Simulation summary

The (100) surface plane of Zn2CdSTe2 (I-4m2, No. 119) (8.4 Å thick film) was studied in HSE, where its calculated smallest direct gap equals 2.035 eV.
Within HISS, the (100) surface plane of β-NaFeO2-type magnesium tin nitride (11.8 Å thick film) is found to have a calculated smallest direct gap of 1.857 eV. In the lab, bulk MgSnN2 (alloy, Fm-3m) shows a band gap of 2.3 eV.
Ga3PAsSb (Cmc21, No. 36) was studied in HSE, where its calculated smallest direct gap equals 1.029 eV.
Ba2SiO4 (dibarium silicate) (P21/m, No. 11) was studied in HSE12s, where its calculated smallest direct gap equals 6.273 eV.
Within r²SCAN, the (100) surface plane of CdPb2SSe2 (I4mm, No. 107) (8.4 Å thick film) is found to have a calculated smallest direct gap of 1.412 eV.
HgTeCl (P-1, No. 2) was studied in r2SCAN+D3(BJ)+SOC, where its calculated smallest direct gap equals 1.153 eV.
Within HSEsol, the (110) surface plane of ordered Ba0.25Ca0.75Se (P4/mmm, No. 123) (12.2 Å thick film) is found to have a calculated smallest direct gap of 2.870 eV.
Within HISS+SOC, Cd2MgSe3 (C2/m, No. 12) is found to have a calculated smallest direct gap of 1.200 eV.
Within WC, ZnCaP (C2/m, No. 12) is found to have a calculated smallest direct gap of 0.781 eV.
Within PBEsol+SOC, the (11-20) surface plane of GeS (germanium(II) sulfide) (R3m, No. 160) (11.3 Å thick film) is found to have a calculated smallest direct gap of 0.832 eV. In experiments on bulk GeS (Pnma), the smallest direct gap is 1.6 eV (single crystal, room-temperature absorption).
The (010) surface plane of MgTe (magnesium telluride) (Pmmn, No. 59) (21.0 Å thick film) was studied in HSE, where its calculated smallest direct gap equals 3.206 eV. Measurements on bulk MgTe (F-43m) find a band gap of 3.5 eV (quoted in the Experimental column of Table 1).
Within mBEEF, InSc2YN4 (Imma, No. 74) is found to have a calculated smallest direct gap of 1.389 eV.
Within HSE, the (100) surface of In2PSb (C2) (4.4 Å film) is found to have a calculated smallest direct gap of 2.123 eV.
The (100) surface plane of SnAgBaNaSe4 (I-4, No. 82) (7.4 Å thick film) was studied in HSE, where its calculated smallest direct gap equals 2.584 eV.
Within HSE, the (100) surface plane of Ge2Si5 (C2/m, No. 12) (H-passivated thin film, t = 15.7 Å) is found to have a calculated smallest direct gap of 1.453 eV and a surface energy relative to the bulk and H2 molecules of 0.356 J/m².
Within vdW-DF2, a sheet of KSnFBr2 (P21/m) (2 layers) is found to have a calculated smallest direct gap of 3.055 eV.
The (110) surface plane of Pb4GeTe5 (I4, No. 79) (7.1 Å thick film) was studied in HSE, where its calculated smallest direct gap equals 1.721 eV.
The (010) surface plane of ordered Cd0.5Zn0.5S (Pna21, No. 33) (11.9 Å thick film) was studied in HSE, where its calculated smallest direct gap equals 3.060 eV.
Cs2PoCl2Br4 (I4/mmm) was studied in HSE, where its calculated smallest direct gap equals 3.828 eV and its hole mass (harmonic mean over directions) equals 1.692 m_e.
Within HSE12, the (100) surface plane of Zn2BeTe3 (Imm2, No. 44) (4.2 Å thick film) is found to have a calculated smallest direct gap of 3.610 eV.
A sheet of W2S3Te (Cm) (1 layer) was studied in HISS, where its calculated smallest direct gap equals 2.171 eV.
Within GGA-PBEsol, the (11-20) surface plane of SrNa2O2 (P-3m1, No. 164) (9.4 Å thick film) is found to have a calculated smallest direct gap of 1.872 eV.
Within HSEsol, the (110) surface of Mg5ZnO6 (P-4m2) (4.0 Å film) is found to have a calculated smallest direct gap of 2.920 eV.
The (110) surface of YTaN2O (Pmc21) (6.3 Å film) was studied in r2SCAN+D3(BJ), where its calculated smallest direct gap equals 2.559 eV. Experimentally, bulk YTaN2O (alloy, Pnma) has a band gap of 2.1 eV (diffuse reflectance).
A (110) film of SrTcO3 (about 10 Å thick (on the ordered crystal's own axes), with S for the outermost O) was studied in HSEsol, where its calculated smallest direct gap equals 1.506 eV.
Within HISS, Sn2Mg2GeO8 (C2/m, No. 12) is found to have a calculated smallest direct gap of 5.353 eV and a hole mass (harmonic mean over directions) of 2.928 m_e.
The (100) surface of SrZnO2 (Pnma) (8.7 Å film) was studied in HSE03 (remark: doubtful: the cells may differ in a second way, such as a distortion that only some of them made, so their differences needn't come from the stated change), where its calculated smallest direct gap equals 2.552 eV. As measured, SrZnO2 (Pnma) has a band gap of 3.95 eV (nanostructure, optical absorption edge).
Within r2SCAN+D3(BJ), an atomically thin sheet of Sn3Ti2Se10 (C2/m, No. 12) (thickness 1 layer) is found to have a calculated smallest direct gap of 0.861 eV.
The (110) surface plane of CsClF (I4/mmm, No. 139) (12.0 Å thick film) was studied in HSE, where its calculated smallest direct gap equals 4.930 eV.
stannite copper cadmium germanium sulfide was studied in HSE12s, where its calculated smallest direct gap equals 1.848 eV. Experiment gives Cu2CdGeS4 (orthorhombic, Pmn21) a band gap of 2.05 eV.
InClBr2 (P1) was studied in LDA, where its calculated smallest direct gap equals 2.700 eV.
The (010) surface plane of ordered In0.5Al0.5P0.5Sb0.5 (Cc, No. 9) (12.7 Å thick film) was studied in HSE, where its calculated smallest direct gap equals 1.897 eV.